[DFT-PBEsol] Mg2RuCu (P4/mmm): calculated band gap = 0.00 eV
[DFT (LDA)] scheelite-type BaWO4: calculated band gap = 4.65 eV
[LAK] PdAuNiSn2 (P3m1): calculated band gap = 0.00 eV
[DFT-PBEsol] Ni2CuAuSn8 (P4/mmm), 1 + 1 superlattice: calculated band gap = 0.00 eV
[DD-r²SCANH] YBiO3 (P-3m1), 2 + 2 superlattice: calculated band gap = 3.63 eV [experiment: YBiO3 (defective fluorite-type cubic, Fm-3m): smallest direct gap 3.6 eV (film, spectroscopic ellipsometry and optical transmission)]
[DFT-r2SCAN] ordered NbSe0.5S0.5 (Pmm2), 1 + 1 superlattice: calculated band gap = 0.00 eV
[DFT-HSE06] BaPtGaSnGe (Aem2), 1 + 1 superlattice: calculated band gap = 0.00 eV
[optB88-vdW] ordered In2Se0.5S0.5 (Amm2): calculated band gap = 0.00 eV
[DFT-PBEsol] AgPSe (Pnma): calculated band gap = 0.00 eV
[HISS] SnZnS2, two-dimensional crystal, two layers, turned 180°, S over a hollow: calculated band gap = 0.00 eV
[AM05] ordered Sn0.5Ge0.5O2 (Cmmm): calculated band gap = 1.09 eV
[mBEEF] Ti2Al2N (R-3m): calculated band gap = 0.00 eV
[DFT-r2SCAN] Cu4Sn2BiSb (P-6m2), 2 + 2 superlattice: calculated band gap = 0.00 eV
[TM] ordered HfTa0.5Nb0.5Cr4 (P-4m2), 2 + 2 superlattice: calculated band gap = 0.00 eV
[DFT-PBEsol] CuNiZn2Ge (P2/c), 2 + 2 superlattice: calculated band gap = 0.00 eV
[DFT-HSE06] RbAuC2 (P4/mmm): calculated band gap = 3.00 eV
[HSE12s] Pt2Mo-type MoNi2: calculated band gap = 0.00 eV
[DFT-HSE06] Pd3Se (Cmcm): calculated band gap = 0.00 eV
[v2-sregTM] Ta2CoAgCu4 (Pmm2), 1 + 1 superlattice: calculated band gap = 0.00 eV
[optB86b-vdW] zinc blende CoN: calculated band gap = 0.00 eV
[MGGAC] Fe2CuCo2NiCd2 (P-4m2): calculated band gap = 0.00 eV
[DFT (LDA)] SnBiTe3 (P2_1/m): calculated band gap = 0.00 eV
[MN12-L] post-perovskite MgGeO3 (Cmcm): calculated band gap = 3.98 eV [experiment: MgGeO3 (Pbca): optical gap 5.68 eV (polycrystal, 295 K, diffuse reflectance)]
[DFT-PBEsol] HfAuGeSi (P4/nmm): calculated band gap = 0.00 eV